First-principles data

We ran PBE on AgSbSe2 (space group No. 156) and found that its volume per atom is 31.0 A^3/atom. When In2Ga3N5 (space group R3m) (-1% biaxial strain in the (0001) plane) is calculated with SevenNet-l3i5+D3(BJ) (machine-learned potential), the volume per atom is 13.0 A^3/atom. When CoPd (space group P-6m2) (+2.4% uniaxial strain along [11-20]) is calculated with PET-OMat-S (machine-learned potential), the volume per atom is 13.5 A^3/atom. We ran PET-OMAD-S (machine-learned potential) on CdTe (-0.5% (110) biaxial strain) and found that its volume per atom is 34.1 A^3/atom. As measured, unstrained CdTe (F-43m) has a volume of 34.01 Å³/atom (diffraction). When Ge3C (space group Pmn21) is calculated with PBE, the volume per atom is 17.7 A^3/atom. We ran rigid-ion Morse (force field) on ordered Ge0.5Sn0.5O2 (space group No. 164) (external pressure of 2 GPa) and found that its volume per atom is 24.0 A^3/atom. When hexagonal CdS (-2% uniaxial strain parallel to [11-20]) is calculated with PET-MAD-S 1.6 (machine-learned potential), the volume per atom is 25.2 A^3/atom. In the lab, unstrained CdS (P63mc) shows a volume of 25.12 Å³/atom (diffraction). We ran PBEsol on Cu2Cd3MgO6 (space group No. 156) and found that its volume per atom is 13.4 A^3/atom. We ran PET-OMat-S (machine-learned potential) on Bi3Zr2Sr2Cl3 (space group No. 38) and found that its volume per atom is 32.9 A^3/atom. When Mn3P2O8 (space group No. 14) is calculated with PBE+U, the volume per atom is 12.6 A^3/atom. In experiments on it, the volume is 12.00 Å³/atom (diffraction). When Al2ScBiO6 (space group No. 121) is calculated with LDA, the volume per atom is 9.8 A^3/atom. When ordered InTe0.5S0.5 (space group No. 69) (+1% (001) biaxial strain) is calculated with rSCAN, the volume per atom is 30.6 A^3/atom. When SnCdCs2Br5Cl (space group No. 38) (external pressure of 2 GPa) is calculated with PBEsol, the volume per atom is 32.7 A^3/atom. We ran PW91 on Ga6P2AsSb3 (space group Pm) (-2.4% biaxial strain in the (001) plane) and found that its volume per atom is 24.9 A^3/atom. We ran rigid-ion Morse (force field) on BaSrTi2O6 (space group Pm) (remark: doubtful) and found that its volume per atom is 12.4 A^3/atom. We ran PET-OMat-S (machine-learned potential) on Al2GaIn3N6 (space group No. 8) and found that its volume per atom is 13.5 A^3/atom. When ZnPdSr2Si6 (space group No. 8) (external pressure of 10 GPa) is calculated with PBE, the volume per atom is 17.2 A^3/atom. When CrS2 (space group P-3m1) is calculated with optB88-vdW, the volume per atom is 17.4 A^3/atom. When NbTa3Ti2N6 (space group No. 187) is calculated with PBEsol, the volume per atom is 10.1 A^3/atom. When AlGaInAs3 (space group No. 44) (+3% (100) biaxial strain) is calculated with PET-OMAD-S (machine-learned potential), the volume per atom is 25.6 A^3/atom. We ran PBE+U on MoNiO3F2 (space group No. 63) and found that its volume per atom is 12.9 A^3/atom. When wurtzite MgTe (hexagonal wurtzite as starting point) is calculated with PET-OMat-S (machine-learned potential), the volume per atom is 34.5 A^3/atom. In the lab, it shows a volume of 32.42 Å³/atom (diffraction). We ran PBEsol on Pt2Ni2GeSi3 (space group Pm) (+1.6% biaxial strain in the (001) plane) and found that its volume per atom is 13.9 A^3/atom. When Pt2Si3 (space group No. 194) (+2.4% (0001) biaxial strain) is calculated with PET-MAD-S 1.6 (machine-learned potential), the volume per atom is 16.5 A^3/atom.